Computed values

Q: What does r²SCAN give for Ti2Ru3P2 in R3m?
A: The volume is 14.1 Å³/atom.

Q: What does r²SCAN give for monoclinic Ni₂CuPt₃Nb₆ in C2/m?
A: The volume is 15.3 Å³/atom.

Q: What does PBEsol give for hexagonal pentacopper silicide (Cu₅Si) in P6̄2m (-1% uniaxial strain along [11-20])?
A: The volume is 11.4 Å³/atom.

In the lab, SrO (Fm-3m) at ambient pressure shows a volume of 17.01 Å³/atom (diffraction).
Task: estimate the AM05 result for rock-salt SrO in Fm-3m (at 8 GPa).
Answer: volume 15.7 Å³/atom

Task: estimate the PBEsol result for monoclinic MoInO₄F in C2/m.
Answer: volume 17.5 Å³/atom

Task: estimate the PBEsol result for tetragonal ZnZrMg in P4/nmm (+3.6% biaxial strain in the (001) plane).
Answer: volume 19.2 Å³/atom

Q: What does r²SCAN give for hexagonal AuInO₂ in P6₃/mmc?
A: The volume is 14.7 Å³/atom.

In the lab, MgSiP2 (I-42d) shows a volume of 20.65 Å³/atom (diffraction).
Q: What does PET-OMat-S (machine-learned potential) give for chalcopyrite magnesium silicon diphosphide?
A: The volume is 21.2 Å³/atom.